Simulation summary

| Formula | Space group | Case | Theory | Remark | Result | expt. |
|---|---|---|---|---|---|---|
| IrPtNi2Si4 | Pm | neutral Ni interstitial, 32-atom cell | PBEsol | - | density of states within about 0.4 eV of the Fermi level 0.262 states/eV per atom | - |
| TiSe2 | - | point defect Bi_{Ti} in a sheet, 14.3% Bi-doped | PBE | - | density of states within about 0.4 eV of the Fermi level 0.196 states/eV per atom | - |
| Hf2Zr2SiN3 | C2/m | - | PBE | doubtful: the cells may differ in a second way, such as a distortion that only some of them made, so their differences needn't come from the stated change | density of states within about 0.4 eV of the Fermi level 0.420 states/eV per atom | - |
| MgAu2SiO4 | P-3m1, trigonal | point defect Mg_{Au}^{0}, 32-atom supercell | PBE | doubtful | density of states within about 0.4 eV of the Fermi level 0.313 states/eV per atom | - |
| GeSi4C | P3m1, trigonal | point defect As_{Ge}, 1-in-4 replacement | PBEsol | - | density of states within about 0.4 eV of the Fermi level 0.142 states/eV per atom | - |
| rock-salt HfN | - | - | PBEsol | - | density of states within about 0.4 eV of the Fermi level 0.294 states/eV per atom; shear modulus (Hill average) 173.6 GPa; Young's modulus (Hill average) 435.1 GPa; elastic constant C11 667.0 GPa; elastic constant C12 107.1 GPa; elastic constant C44 124.8 GPa | shear modulus 141 GPa (isotropic average), Young's modulus 498 GPa (rock salt, orientation average from single-crystal elastic constants), C11 679 GPa (295 K, neutron scattering), C12 119 GPa (rock salt), C44 150 GPa (rock salt) |
| TaMnSi | P31m | Ga substituting for Si (next to 6 Mn and 3 Ta), 1 in 9 | PBEsol | - | density of states within about 0.4 eV of the Fermi level 0.686 states/eV per atom; spin polarisation near the Fermi level 12.31 %; net spin moment of the cell 4.513 μB; largest spin moment on one atom 0.913 μB | - |
| NbMoS3Se | P3m1, trigonal | point defect As_{Se}, 1-in-4 replacement | LDA | - | density of states within about 0.4 eV of the Fermi level 0.410 states/eV per atom | - |
| TaN | P63/mmc, hexagonal | - | PBEsol | - | density of states within about 0.4 eV of the Fermi level 0.245 states/eV per atom | - |
| Pt3TeSe5 | P3m1, trigonal | - | r2SCAN+D3(BJ) | - | density of states within about 0.4 eV of the Fermi level 0.284 states/eV per atom | - |
| ordered PtS0.5Se0.75Te0.75 | P3m1, trigonal | - | TPSS | - | density of states within about 0.4 eV of the Fermi level 0.323 states/eV per atom | - |
| TiTaAl4 | Amm2, orthorhombic | point defect Ge_{Al} (site 3 of 4), 1-in-24 replacement | PBE | - | density of states within about 0.4 eV of the Fermi level 0.457 states/eV per atom | - |